Computed values

With DFT-PBEsol, we obtain for cubic NbN (niobium nitride) [No. 225] (remark: doubtful) a mean Fermi velocity of 8.578 10⁵ m/s.

With DFT-PBE, we obtain for rhombohedral Co₃AuP₆ [No. 166] a volume of 14.0 Å³ per atom.

Experimentally, CaF2 (Fm-3m) has a shear modulus of 42.7 GPa, a Young's modulus of 96 GPa, a C11 of 164.2 GPa (single crystal, 298 K), a C12 of 44.8 GPa (fluorite, single crystal, 298 K) and a C44 of 33.83 GPa (single crystal, 300 K). Calculations on cubic CaF₂ (calcium fluoride) [No. 225] with BLYP yield a shear modulus (Hill average) of 36.22 GPa, a Young's modulus (Hill average) of 93.29 GPa, an elastic constant C11 of 146.2 GPa, an elastic constant C12 of 36.85 GPa and an elastic constant C44 of 27.32 GPa.

Calculations on monoclinic ordered Ba₀.₅Sr₀.₅TiO₃ [No. 8] (uniaxial strain ε = -0.5% along [010]) with SevenNet-0+D3(BJ) (machine-learned potential) yield an energy relative to the unstrained cell of 0.202 meV/atom and a uniaxial stress, positive in tension of -1.031 GPa.

Calculations on cubic YCu₂Er [No. 225] with PBE+U yield a net moment of 0.75 μB per atom.

Calculations on trigonal Sn₂TiS₃Se₃ [No. 156] with rSCAN yield a calculated smallest direct gap of 0.518 eV.

Calculations on rhombohedral TaZrSi₂ [No. 166] (+2% biaxial (0001) strain at constant perpendicular cell length) with MACE-MPA-0 (machine-learned potential) yield a lowest optical phonon at the zone centre (negative if imaginary) of 126.1 cm⁻¹.

When SnS (Fm-3m) is measured, a = 5.8 Å (NaCl type, 298 K). When SnS (herzenbergite, Pnma) is measured, the density is 5.22 g/cm³. With DFT-PBE, we obtain for rock-salt tin monosulfide [No. 225] a density of 5.012 g/cm³, a mean distance to the nearest neighbour of 2.923 Å, a lattice constant a of 5.846 Å and a mean distance from the Sn site to its 6 nearest neighbours of 2.923 Å.

With DFT-PBEsol, we obtain for tetragonal AgIn [No. 123] a density of states within about 0.2 eV of the Fermi level of 0.332 states/eV per atom and a mean Fermi velocity of 12.01 10⁵ m/s.

Calculations on rhombohedral GaInAsBi [No. 160] with DFT-PBE (remark: doubtful) yield a shear modulus (Hill average) of 20.61 GPa, a Young's modulus (Hill average) of 53.16 GPa, an elastic constant C11 of 72.52 GPa, an elastic constant C12 of 29.89 GPa, an elastic constant C13 of 23.52 GPa and an elastic constant C33 of 80.02 GPa.

Calculations on orthorhombic In₂SbCl [No. 31] (+2% [010] uniaxial strain, lateral dimensions fixed) with DFT-PBEsol yield a calculated smallest direct gap of 0.437 eV.

With PET-OMat-S (machine-learned potential), we obtain for orthorhombic Hf₃WO₈ [No. 38] (remark: without LO-TO splitting) a top optical phonon of 652 cm⁻¹.

Experiment gives Sb (R-3m) a volume of 29.96 Å³/atom (4 K, diffraction). Calculations on rhombohedral antimony with PBE+D3(BJ) yield a volume of 29.7 Å³ per atom.

Calculations on rhombohedral TiSi₄C₅ [No. 160] with GFN1-xTB (tight binding) yield a mean electron mass of 1.71 electron masses.

With DFT-PBE, we obtain for Tb2Ni5Pb [Cmcm] an energy of formation of -0.23 eV per atom.

With GLLB-SC, we obtain for monoclinic Na₂H₂SbCl [No. 6] a mean electron mass of 0.27 electron masses.